Simulation summary

1. ScBa2BiO6 (P4/mmm, no. 123), ε_biax = +4.5% in the (001) plane: PET-OMat-S (machine-learned potential) volume 17 Å³ per atom
2. SiHfCN (Cm, no. 8): PBE volume 11 Å³ per atom
3. GaAl2P3 (Cm), +1.5% uniaxial strain along [001]: PBE volume 21 Å³ per atom
4. ordered Na0.5Li0.5TaO3 (R3, no. 146): PBEsol volume 12 Å³ per atom
5. NiCoIn (P6_3/mmc, no. 194): MACE-MPA-0 (machine-learned potential) volume 14 Å³ per atom
6. fcc titanium: PBEsol volume 17 Å³ per atom [expt.: Ti (P63/mmc): volume 17.66 Å³/atom (diffraction)]
7. Cd3PSb (Pmm2, no. 25), ε_biax = +1% in the (001) plane: PBEsol volume 26 Å³ per atom
8. SrBaRhO4 (I4mm, no. 107), ε_biax = -2.4% in the (001) plane: PBEsol volume 14 Å³ per atom
9. NiCu5 (C2/m, no. 12): EAM (force field) volume 12 Å³ per atom
10. NaCl-type tin selenide: LDA volume 25 Å³ per atom [expt.: volume 27.27 Å³/atom (diffraction)]
11. rubidium cadmium bromide (P6_3mc, no. 186): r²SCAN volume 34 Å³ per atom
12. CrPt2CoO4 (C2/m, no. 12), ε_biax = +0.75% in the (001) plane: PBEsol volume 11 Å³ per atom
13. MnPdCo2Ni4 (Pmm2): PET-OMat-S (machine-learned potential) volume 12 Å³ per atom
14. Sn4Ge3Si5 (Cm), +2% biaxial strain in the (100) plane: GFN1-xTB (tight binding) volume 27 Å³ per atom
15. ordered H2Mg0.5Cd0.5O2 (C2/m, no. 12): r2SCAN+D3(BJ) volume 9 Å³ per atom
16. Na2FeAlF7 (Imma, no. 74): PBE+U volume 13 Å³ per atom
17. C54 titanium digermanide, ε_biax = -1.5% in the (001) plane: r²SCAN volume 15 Å³ per atom [expt.: unstrained TiGe2 (Fddd): volume 15.97 Å³/atom (diffraction)]
18. WC-type NbN (P-6m2): revTPSS volume 11 Å³ per atom [expt.: volume 10.44 Å³/atom (diffraction)]
19. MgZr11Si8 (P4/m, no. 83): PBE volume 19 Å³ per atom
20. PbSnO2Se (I4mm, no. 107), external pressure of 9 GPa: PBEsol volume 16 Å³ per atom
21. cubic double perovskite ScPb2TaO6: PET-OMat-S (machine-learned potential) volume 14 Å³ per atom
22. SrCd3F8 (Pm-3m, no. 221), external pressure of 2 GPa: PW91 volume 14 Å³ per atom
23. Re2AuGa (P4/mmm, no. 123): LAK volume 15 Å³ per atom
24. alumina (R-3, no. 148), uniaxial strain ∥ [0001]: -1%: PBE+D3(BJ) volume 9 Å³ per atom [expt.: unstrained Al2O3 (R-3c): volume 8.47 Å³/atom (diffraction)]